Computed values

r2SCAN+rVV10 run on Ba2BiTaO6 in Amm2 finished: computed band gap = 0.81 eV [measured: Ba2BiTaO6 (R-3): band gap 3.2 eV (film, 40 nm, optical absorption)]
PBE0 run on Al3As2Sb in P3m1, +4.5% shear strain between [11-20] and [1-100] finished: computed band gap = 1.75 eV
HSE06@PBE run on SiO2 (silicon(IV) oxide) in P6_222, +3% uniaxial strain along [0001] finished: computed band gap = 7.44 eV [measured: unstrained SiO2 (α-quartz, P3121): band gap 8.9 eV]
DFT (PBEsol) run on Mn2Co3Au3 in P-4m2 finished: computed band gap = 0.00 eV
HSE06@PBE run on PbAl2Te4 in I422 finished: computed band gap = 1.45 eV
DFT (PBE) run on Co4NiSn10 in I4/mmm finished: computed band gap = 0.00 eV
GFN1-xTB (tight binding) run on ordered Ge0.2Si0.8C in I-4m2, +2.4% uniaxial strain along [110] finished: computed band gap = 1.94 eV
DFT (PBE) run on SnSi2 in Cm (remark: doubtful: so small a gap may close between the k-points) finished: computed band gap = 0.03 eV